Calculations on Al₂GaIn₂N₅ in No. 160 with LDA yield a hole effective mass mh* harmonically averaged over directions of 0.430 m_0.
With PET-MAD-S 1.6 (machine-learned potential), we obtain for YScO₃ in No. 161 a volume per atom of 12.8 Å3/atom.
With PBEsol, we obtain for AlAgPd₂Li₄ in No. 166 a ΔHf of -0.33 eV per atom.
Calculations on Ni₂Co₃Si₁₀ in No. 12 ([010] axis strained uniaxially by +3%) with MACE-MPA-0 (machine-learned potential) yield an energy difference ΔE with respect to the unstrained lattice of 6.767 meV atom⁻¹ and a σ_uniaxial (tensile > 0) of 5.512 GPa.
With PET-MAD-S 1.6 (machine-learned potential), we obtain for Ti₄Si₃Ge in No. 10 (remark: without LO-TO splitting) a highest optical phonon frequency at Γ of 395 cm^-1.
Calculations on CaSrSn2O6 in P4/mmm (at 12 GPa) with HSE06@PBE yield a calculated band gap Eg of 4.30 eV.
With WC, we obtain for Cd2Zn3S5 in R3m (-2% biaxial strain in the (11-20) plane) a volume per atom of 20.8 Å3/atom.
With LDA, we obtain for barium vanadium sulfide in No. 194 a net spin moment of 0.09 μ_B/atom.
With PBE+D3(BJ), we obtain for NbScSe₂Te₂ in No. 187 a ΔHf of -0.77 eV per atom.
Calculations on Si₅Ge₃ in No. 215 with PBEsol yield a calculated band gap Eg of 0.38 eV.
With AM05, we obtain for PZT 50/50 in No. 99 ((001) plane strained biaxially by -1%) (remark: doubtful) a CBM effective mass of 0.83 m_0.
Calculations on a two-dimensional structure of cadmium iodide with HSE06 yield an electron affinity χ of 3.44 eV.
With rev-vdW-DF2, we obtain for tin monoxide in No. 36 a volume per atom of 18.0 Å3/atom. In the lab, SnO (Cmc21) shows a volume of 19.88 Å³/atom (diffraction).
Calculations on zincblende cadmium selenide with PBE yield a compression modulus of 46 GPa. Experimentally, CdSe (P63mc) has a bulk modulus of 53.4 GPa.
With MACE-MPA-0+D3(BJ) (machine-learned potential), we obtain for Al₂GaGdO₆ in No. 146 a compression modulus of 185 GPa.
With optB86b-vdW, we obtain for silicon dicarbide in No. 164 a calculated direct gap Eg,dir of 2.234 eV.
Calculations on Bi₂Sb₂Se₃Te₃ in No. 12 with PBEsol yield a unit-cell edge length a of 19.93 Å, a cell parameter along the b axis of 4.194 Å, a unit-cell parameter c of 7.229 Å, a ρ of 7.091 g/cm³, a mean nearest-neighbour distance of 2.885 Å and a lattice angle β of the conventional cell of 96.64 °.
With PBE, we obtain for lanthanum monoxide in No. 225 a density of states within about 0.2 eV of the Fermi energy of 0.519 states/eV per atom and a mean magnitude of the group velocity on the Fermi surface of 6.823 10⁵ m/s.
With PBE, we obtain for Cs2CuAsCl6 in Fm-3m a ΔHf of -1.19 eV per atom.
With r2SCAN, we obtain for InCdScO₄ in No. 160 (pressure: 7.5 GPa) a volume per atom of 13.1 Å3/atom.
With PBE, we obtain for Ba₂SeS in No. 123 ((001) plane strained biaxially by +3.6%) an energy difference ΔE with respect to the unstrained lattice of 23.22 meV atom⁻¹ and an average in-plane normal stress (+ tensile, − compressive) of 2.644 GPa.
With PBE, we obtain for HfPd2 in I4/mmm (+2.4% biaxial strain in the (001) plane) a lattice strain Δd/d0 of the (001) planes of -2.119 %.
With GFN1-xTB (tight binding), we obtain for germanium-IV a density of states within about 0.2 eV of the Fermi energy of 0.176 states/eV per atom and a total energy with respect to the P43212 structure of -13.72 meV atom⁻¹.
With CHGNet 0.3.0 (machine-learned potential), we obtain for vacancy-ordered double perovskite cesium hexachloroplatinate (under biaxial strain of +1.5% in the (001) plane, other dimensions fixed) an energy difference ΔE with respect to the unstrained lattice of 1.063 meV atom⁻¹ and an average in-plane normal stress (+ tensile, − compressive) of 0.305 GPa.
Calculations on CdCuO2 in P3m1 (+0.8% uniaxial strain along [0001]) with PBEsol yield a calculated band gap Eg of 0.00 eV.
Calculations on rocksalt lanthanum phosphide with r2SCAN yield a compression modulus of 76 GPa. When LaP (Fm-3m) is measured, the bulk modulus is 67 GPa.
With PBEsol, we obtain for MnCdSe₂ in No. 166 ([0001] axis strained uniaxially by +1.5%) a net spin moment of 0.00 μ_B/atom.
With MACE-MPA-0 (machine-learned potential), we obtain for Hf₂PbBaO₆ in No. 123 ((110) plane strained biaxially by +0.75%) a volume per atom of 14.8 Å3/atom.
With PBE, we obtain for wurtzite SiGe in P63mc a volume per atom of 21.9 Å3/atom.
With AM05, we obtain for MgAs₂TiS₆ in No. 146 (remark: doubtful: it includes the strain energy of another functional's geometry) a ΔHf of -0.64 eV per atom.
Calculations on Al₆AuPtLa₂ in No. 8 (pressure: 1 GPa) with r2SCAN yield a calculated band gap Eg of 0.00 eV.
Calculations on Be₃Cd₃S₅Se in No. 156 (ε = +2% along [0001], all other strain components zero) with GLLB-SC yield a calculated direct gap Eg,dir of 2.791 eV.